Calculated properties

r2SCAN gives Pd3Au3Sn2 in Pmm2 (-1.6% biaxial strain in the (001) plane) an average DOS within approximately ±0.2 eV of the Fermi level of 0.387 states/eV per atom, an E_strained − E_unstrained of 2.893 meV/atom and a ⟨σ_∥⟩ (tension positive) of -1.352 GPa.

PBE predicts that rhombohedral KAsF6 has a length of lattice vector a of 7.597 Å, a c of 7.402 Å, a ρ_calc of 3.070 g/cm3, an average distance from each atom to its closest neighbor of 1.924 Å, a shortest F–X distance (X in the first shell) of 1.776 Å and a maximum distance from F to its first-shell neighbors of 1.776 Å. In experiments on KAsF6 (R-3), a = 7.348, c = 7.274 Å (291 K, diffraction).

rigid-ion Morse (force field) predicts that B4 MgO has a volume of 12 Å³/atom. Experimentally, MgO (Fm-3m) has a volume of 9.34 Å³/atom (diffraction).

PBE gives ScInN2 in Amm2 a volume of 12 Å³/atom.

r2SCAN predicts that MoAl5 in P6_322 has an E_form of -0.3 eV atom⁻¹.

PBEsol predicts that Ag2AuSn in P3m1 has an E_form of 0.1 eV atom⁻¹.

PBEsol gives tetragonal Ru2Si3 a volume of 14 Å³/atom. In experiments on it, the volume is 13.47 Å³/atom (diffraction).

HSE06@PBE predicts that MgZn3Te4 in P6_3mc has a calculated E_g (direct) of 2.305 eV. When MgZn3Te4 (alloy, F-43m) is measured, the band gap is 2.4 eV (UV-vis-NIR transmittance).

PBE gives Cd5Sn in R32 (+1% biaxial strain in the (0001) plane) an average DOS within approximately ±0.2 eV of the Fermi level of 0.431 states/eV per atom and a ⟨σ_∥⟩ (tension positive) of 0.757 GPa.

PBEsol gives KZn2Ga in F-43m (remark: doubtful: the cell is unstable against strain in DFT) a bulk elastic modulus of 30 GPa.

r2SCAN predicts that InGaSiO4 in C2/m has a ρ_calc of 4.536 g/cm3, an average distance from each atom to its closest neighbor of 1.850 Å, a length of lattice vector a of 12.01 Å, a b lattice parameter of 6.965 Å, a c of 4.845 Å and an interaxial angle β in the conventional cell of 91.57 degrees.

PBE gives TaMoN2 in P-3m1 (-0.8% biaxial strain in the (10-10) plane) an average DOS within approximately ±0.2 eV of the Fermi level of 0.400 states/eV per atom, a ⟨v_F⟩ of 6.076 10⁵ m/s, an E_strained − E_unstrained of 2.868 meV/atom and a ⟨σ_∥⟩ (tension positive) of -5.571 GPa.

PBE predicts that NiSi2 in I4/mmm has a volume of 13 Å³/atom. When NiSi2 (Fm-3m) is measured, the volume is 13.17 Å³/atom (diffraction).

PBEsol gives Ta4WMo3N8 in C2/m (+2.25% biaxial strain in the (010) plane, other dimensions held) an average DOS within approximately ±0.4 eV of the Fermi level of 0.425 states/eV per atom, an E_strained − E_unstrained of 27.32 meV/atom and a ⟨σ_∥⟩ (tension positive) of 18.24 GPa.

vdW-DF-cx gives ferroelectric LiTaO3 (-1.2% biaxial strain in the (11-20) plane) (remark: doubtful) a hole conductivity effective mass (directional harmonic mean) of 2.362 m_e.

PBEsol gives Cd4HgTe5 in I-4 (-1% biaxial strain in the (001) plane) a volume of 34 Å³/atom.